{"compound": "In4GaN5", "space_group": "R3m", "method": "DFT-PBEsol", "shear modulus (Hill average) [GPa]": 56.90, "Young's modulus (Hill average) [GPa]": 150.5, "elastic constant C11 [GPa]": 231.7, "elastic constant C12 [GPa]": 99.80, "elastic constant C13 [GPa]": 85.46, "elastic constant C33 [GPa]": 271.4}
{"compound": "W3Cu2Al3", "space_group": "No. 156", "method": "PET-OMat-S (machine-learned potential)", "shear modulus (Hill average) [GPa]": 45.30, "Young's modulus (Hill average) [GPa]": 123.2, "elastic constant C11 [GPa]": 223.8, "elastic constant C12 [GPa]": 164.4, "elastic constant C13 [GPa]": 61.60, "elastic constant C33 [GPa]": 290.3}
{"compound": "LaAlSeS", "space_group": "No. 6", "method": "DFT-PBEsol", "shear modulus (Hill average) [GPa]": 39.91, "Young's modulus (Hill average) [GPa]": 100.1, "Poisson's ratio (Hill average)": 0.254, "longitudinal speed of sound in a polycrystal [km/s]": 4.902, "transverse speed of sound in a polycrystal [km/s]": 2.817}
{"compound": "Ni2AgGe", "space_group": "No. 123", "method": "MACE-MPA-0 (machine-learned potential)", "shear modulus (Hill average) [GPa]": 44.36, "Young's modulus (Hill average) [GPa]": 120.8, "elastic constant C11 [GPa]": 203.6, "elastic constant C12 [GPa]": 89.53, "elastic constant C13 [GPa]": 138.0, "elastic constant C33 [GPa]": 177.8}
{"compound": "Sr2SiGeO6", "space_group": "No. 4", "method": "rigid-ion Morse (force field)", "shear modulus (Hill average) [GPa]": 17.41, "Young's modulus (Hill average) [GPa]": 43.60, "Poisson's ratio (Hill average)": 0.252, "longitudinal speed of sound in a polycrystal [km/s]": 3.635, "transverse speed of sound in a polycrystal [km/s]": 2.092, "elastic Debye temperature [K]": 277.3}
{"compound": "Sc2RuNi", "space_group": "No. 123", "method": "PET-OMAD-S (machine-learned potential)", "shear modulus (Hill average) [GPa]": 54.47, "Young's modulus (Hill average) [GPa]": 142.3, "elastic constant C11 [GPa]": 219.0, "elastic constant C12 [GPa]": 79.19, "elastic constant C13 [GPa]": 77.13, "elastic constant C33 [GPa]": 199.3}
{"compound": "LaIrSiP", "space_group": "No. 129", "method": "MACE-MPA-0 (machine-learned potential)", "shear modulus (Hill average) [GPa]": 62.36, "Young's modulus (Hill average) [GPa]": 156.7, "elastic constant C11 [GPa]": 197.6, "elastic constant C12 [GPa]": 94.51, "elastic constant C13 [GPa]": 44.22, "elastic constant C33 [GPa]": 206.3}
{"compound": "scandium trialuminide", "space_group": "No. 166", "method": "PET-OMAD-S (machine-learned potential)", "shear modulus (Hill average) [GPa]": 62.31, "Young's modulus (Hill average) [GPa]": 149.4, "elastic constant C11 [GPa]": 167.6, "elastic constant C12 [GPa]": 41.57, "elastic constant C13 [GPa]": 39.05, "elastic constant C33 [GPa]": 169.2, "expt.": "ScAl3 (L1_2, Pm-3m): shear modulus = 68 GPa (298 K); ScAl3 (Pm-3m): Young's modulus = 164.2 GPa (polycrystal, ultrasonic pulse echo)"}
{"compound": "BiSb3STe5", "space_group": "No. 6", "method": "SevenNet-0+D3(BJ) (machine-learned potential)", "shear modulus (Hill average) [GPa]": 11.99, "Young's modulus (Hill average) [GPa]": 32.74, "Poisson's ratio (Hill average)": 0.365}
{"compound": "Zr3In2Zn", "space_group": "No. 123", "method": "PET-OMat-S (machine-learned potential)", "shear modulus (Hill average) [GPa]": 34.87, "Young's modulus (Hill average) [GPa]": 92.95, "elastic constant C11 [GPa]": 126.1, "elastic constant C12 [GPa]": 70.14, "elastic constant C13 [GPa]": 83.42, "elastic constant C33 [GPa]": 107.9}
{"compound": "K3Lu3Se4S2", "space_group": "No. 12", "method": "CAM-B3LYP", "shear modulus (Hill average) [GPa]": 25.91, "Young's modulus (Hill average) [GPa]": 64.40, "highest zone-centre vibration of the computed cell [cm⁻¹]": 250.5, "energy of mixing from KLuSe2 and KLuS2 in the P-3m1 structure [meV/atom]": 4.457, "Poisson's ratio (Hill average)": 0.242, "longitudinal speed of sound in a polycrystal [km/s]": 3.866}
{"compound": "YRhInGa4", "space_group": "P4/mmm", "method": "SevenNet-0 (machine-learned potential)", "shear modulus (Hill average) [GPa]": 18.60, "Young's modulus (Hill average) [GPa]": 51.76, "elastic constant C11 [GPa]": 107.4, "elastic constant C12 [GPa]": 56.50, "elastic constant C13 [GPa]": 66.94, "elastic constant C33 [GPa]": 124.2}
{"compound": "Ca2Rh2Ag", "space_group": "No. 71", "method": "PET-OMAD-S (machine-learned potential)", "shear modulus (Hill average) [GPa]": 31.56, "Young's modulus (Hill average) [GPa]": 84.03, "Poisson's ratio (Hill average)": 0.331, "longitudinal speed of sound in a polycrystal [km/s]": 4.430, "transverse speed of sound in a polycrystal [km/s]": 2.224, "elastic Debye temperature [K]": 271.3}
{"compound": "Ge6S3Se2Te", "space_group": "C2/m", "method": "DFT-PBEsol", "shear modulus (Hill average) [GPa]": 38.71, "Young's modulus (Hill average) [GPa]": 91.26, "Poisson's ratio (Hill average)": 0.179, "longitudinal speed of sound in a polycrystal [km/s]": 4.304, "transverse speed of sound in a polycrystal [km/s]": 2.692, "elastic Debye temperature [K]": 319.1}
{"compound": "Li5VO5", "space_group": "No. 12", "method": "DFT-PBEsol", "shear modulus (Hill average) [GPa]": 70.90, "Young's modulus (Hill average) [GPa]": 174.3, "Poisson's ratio (Hill average)": 0.229, "longitudinal speed of sound in a polycrystal [km/s]": 8.371, "transverse speed of sound in a polycrystal [km/s]": 4.963}
{"compound": "Hg4CdSSe4", "space_group": "Imm2", "method": "PET-OMAD-S (machine-learned potential)", "shear modulus (Hill average) [GPa]": 13.98, "Young's modulus (Hill average) [GPa]": 38.45, "Poisson's ratio (Hill average)": 0.375, "longitudinal speed of sound in a polycrystal [km/s]": 3.051, "transverse speed of sound in a polycrystal [km/s]": 1.365, "elastic Debye temperature [K]": 151.1}
{"compound": "SrCdSi", "space_group": "I-4m2", "method": "PET-MAD-S 1.6 (machine-learned potential)", "shear modulus (Hill average) [GPa]": 30.12, "Young's modulus (Hill average) [GPa]": 74.45, "elastic constant C11 [GPa]": 76.63, "elastic constant C12 [GPa]": 29.59, "elastic constant C13 [GPa]": 24.93, "elastic constant C33 [GPa]": 115.7}
{"compound": "Zr2Ti2GeSi", "space_group": "No. 99", "method": "PET-OMat-S (machine-learned potential)", "shear modulus (Hill average) [GPa]": 53.72, "Young's modulus (Hill average) [GPa]": 140.8, "elastic constant C11 [GPa]": 154.7, "elastic constant C12 [GPa]": 124.3, "elastic constant C13 [GPa]": 77.00, "elastic constant C33 [GPa]": 252.3}
{"compound": "Ga5Al3Sb4As4", "space_group": "No. 38", "method": "PET-OMAD-S (machine-learned potential)", "shear modulus (Hill average) [GPa]": 32.39, "Young's modulus (Hill average) [GPa]": 81.32, "highest zone-centre vibration of the computed cell [cm⁻¹]": 338.6, "energy of mixing from Ga5Al3Sb8 and Ga5Al3As8 in the Amm2 structure [meV/atom]": 24.13, "Poisson's ratio (Hill average)": 0.255, "Vickers hardness (empirical estimate) [GPa]": 4.891}
{"compound": "ScZr4NbSi4", "space_group": "P4/m", "method": "PET-OMat-S (machine-learned potential)", "shear modulus (Hill average) [GPa]": 83.94, "Young's modulus (Hill average) [GPa]": 207.4, "elastic constant C11 [GPa]": 246.3, "elastic constant C12 [GPa]": 69.54, "elastic constant C13 [GPa]": 86.43, "elastic constant C33 [GPa]": 199.5}
{"compound": "WInO4", "space_group": "No. 65", "method": "DFT-HSE06", "shear modulus (Hill average) [GPa]": 91.13, "Young's modulus (Hill average) [GPa]": 240.2, "Poisson's ratio (Hill average)": 0.318, "longitudinal speed of sound in a polycrystal [km/s]": 6.373, "transverse speed of sound in a polycrystal [km/s]": 3.293, "elastic Debye temperature [K]": 480.2}
{"compound": "Hg2Zn3Se4Te", "space_group": "No. 160", "method": "DFT-PBEsol", "shear modulus (Hill average) [GPa]": 18.52, "Young's modulus (Hill average) [GPa]": 49.87, "elastic constant C11 [GPa]": 80.43, "elastic constant C12 [GPa]": 38.55, "elastic constant C13 [GPa]": 37.48, "elastic constant C33 [GPa]": 102.2}
{"compound": "LaSb2O4I", "space_group": "No. 123", "method": "SevenNet-0 (machine-learned potential)", "shear modulus (Hill average) [GPa]": 18.86, "Young's modulus (Hill average) [GPa]": 50.37, "elastic constant C11 [GPa]": 125.6, "elastic constant C12 [GPa]": 60.01, "elastic constant C13 [GPa]": 22.26, "elastic constant C33 [GPa]": 54.79}
{"compound": "Li2HgSiS3Te", "space_group": "Cm", "method": "MACE-MPA-0 (machine-learned potential)", "shear modulus (Hill average) [GPa]": 14.89, "Young's modulus (Hill average) [GPa]": 38.43, "Poisson's ratio (Hill average)": 0.291, "longitudinal speed of sound in a polycrystal [km/s]": 3.502, "transverse speed of sound in a polycrystal [km/s]": 1.903, "elastic Debye temperature [K]": 220.5}
{"compound": "NiCuAl2", "space_group": "No. 123", "method": "PET-OMat-S (machine-learned potential)", "shear modulus (Hill average) [GPa]": 56.35, "Young's modulus (Hill average) [GPa]": 148.9, "elastic constant C11 [GPa]": 248.6, "elastic constant C12 [GPa]": 45.35, "elastic constant C13 [GPa]": 123.7, "elastic constant C33 [GPa]": 166.0}
{"compound": "Mg2PtAuSb2", "space_group": "No. 115", "method": "PET-OMAD-S (machine-learned potential)", "shear modulus (Hill average) [GPa]": 35.55, "Young's modulus (Hill average) [GPa]": 93.10, "highest zone-centre vibration of the computed cell [cm⁻¹]": 242.9, "energy of mixing from MgPtSb and MgAuSb in the F-43m structure [meV/atom]": -16.31, "Poisson's ratio (Hill average)": 0.309, "longitudinal speed of sound in a polycrystal [km/s]": 3.817}
{"compound": "InGa4P4Sb", "space_group": "No. 160", "method": "DFT-PBEsol", "shear modulus (Hill average) [GPa]": 39.24, "Young's modulus (Hill average) [GPa]": 99.33, "elastic constant C11 [GPa]": 127.9, "elastic constant C12 [GPa]": 45.17, "elastic constant C13 [GPa]": 35.78, "elastic constant C33 [GPa]": 147.2}
{"compound": "Ti2SiC", "space_group": "No. 160", "method": "PET-OMat-S (machine-learned potential)", "shear modulus (Hill average) [GPa]": 106.0, "Young's modulus (Hill average) [GPa]": 261.2, "elastic constant C11 [GPa]": 284.5, "elastic constant C12 [GPa]": 88.67, "elastic constant C13 [GPa]": 93.78, "elastic constant C33 [GPa]": 350.6}
{"compound": "Na2CuAg3Cl6", "space_group": "C2", "method": "DFT-PBEsol", "shear modulus (Hill average) [GPa]": 3.02, "Young's modulus (Hill average) [GPa]": 8.65, "highest zone-centre vibration of the computed cell [cm⁻¹]": 242.3, "Poisson's ratio (Hill average)": 0.433, "longitudinal speed of sound in a polycrystal [km/s]": 2.674, "transverse speed of sound in a polycrystal [km/s]": 0.919}
{"compound": "TaMoAs2", "space_group": "Imm2", "method": "PET-OMAD-S (machine-learned potential)", "shear modulus (Hill average) [GPa]": 83.00, "Young's modulus (Hill average) [GPa]": 216.3, "Poisson's ratio (Hill average)": 0.303, "longitudinal speed of sound in a polycrystal [km/s]": 5.220, "transverse speed of sound in a polycrystal [km/s]": 2.775, "elastic Debye temperature [K]": 363.1}
{"compound": "LuScIn2N4", "space_group": "No. 166", "method": "PET-OMat-S+D3(BJ) (machine-learned potential)", "shear modulus (Hill average) [GPa]": 98.61, "Young's modulus (Hill average) [GPa]": 250.7, "elastic constant C11 [GPa]": 352.7, "elastic constant C12 [GPa]": 114.1, "elastic constant C13 [GPa]": 97.68, "elastic constant C33 [GPa]": 320.5}
{"compound": "AuRhCuZn", "space_group": "No. 216", "method": "PET-OMat-S (machine-learned potential)", "shear modulus (Hill average) [GPa]": 37.96, "Young's modulus (Hill average) [GPa]": 105.4, "elastic constant C11 [GPa]": 170.2, "elastic constant C12 [GPa]": 151.4, "elastic constant C44 [GPa]": 86.57, "Poisson's ratio (Hill average)": 0.389}